{"formula": "cubic perovskite barium titanium oxide", "expt.": "bulk modulus = 200 GPa (cubic perovskite)", "xc": "r2SCAN", "bulk modulus [GPa]": 181}
{"formula": "CsO", "sg": "Immm", "xc": "HSE06@PBE", "calculated largest spacing between adjacent energy levels near the Fermi level [eV]": 3.298, "calculated energy separation between the highest filled and lowest empty states [eV]": 3.298}
{"formula": "monoclinic molybdenum diarsenide (100) surface", "sg": "C2/m", "case": "4.0 Å thin film", "xc": "PBEsol", "N(E) within ~0.2 eV of EF [states/eV per atom]": 0.669}
{"formula": "trigonal ordered GaTe0.25S0.25Se0.5", "sg": "P3m1", "case": "Br on the S site (Br_{S}), 1-in-4 replacement", "xc": "r2SCAN+D3(BJ)-ATM", "remark": "doubtful: it includes the strain energy of another functional's geometry", "ΔE_sub [eV]": 1.21}
{"formula": "monoclinic SnBiSbTe4", "sg": "C2/m", "case": "Ag on the Sn site (Ag_{Sn}), 1-in-6 replacement", "xc": "LDA", "calculated largest spacing between adjacent energy levels near the Fermi level [eV]": 0.350, "calculated energy separation between the highest filled and lowest empty states [eV]": 0.000}
{"formula": "trigonal ordered Ga0.5Al0.5As0.5Sb0.5 (11-20) surface", "sg": "P3m1", "case": "4.2 Å thin film", "xc": "PET-OMAD-S (machine-learned potential)", "surface energy [J/m2]": 0.48}
{"formula": "ZrV2CN2", "sg": "P3m1", "case": "(11-20) surface, 7.6 Å film", "xc": "r2SCAN", "N(E) within ~0.2 eV of EF [states/eV per atom]": 0.441}
{"formula": "orthorhombic W3Ge2Si4 (100) surface", "sg": "Fmm2", "case": "6.9 Å thin film", "xc": "PBEsol", "N(E) within ~0.2 eV of EF [states/eV per atom]": 0.702}
{"formula": "VMoC2", "sg": "R-3m", "case": "(10-10) surface, 4.3 Å film", "xc": "PET-OMAD-S (machine-learned potential)", "surface energy [J/m2]": 3.14}
{"formula": "Li3NbTe4", "sg": "P-43m", "xc": "TPSS", "calculated electronic band gap [eV]": 1.57}
{"formula": "ScSi2NbO8", "sg": "I-4m2", "case": "neutral Nb-on-Si antisite (site 1 of 2), 36-atom cell", "xc": "PBEsol", "cell spin magnetic moment [μB]": 0.999, "maximum local spin moment [μB]": 0.242}
{"formula": "monoclinic ordered RuGe0.5Si0.5", "sg": "P21", "expt.": "RuGe0.5Si0.5 (alloy, P213): band gap = 0.2 eV (electrical transport)", "xc": "HSE06", "remark": "doubtful: the step to a band edge, which was taken from another method's bands, may not hold here", "calculated electronic band gap [eV]": 0.63}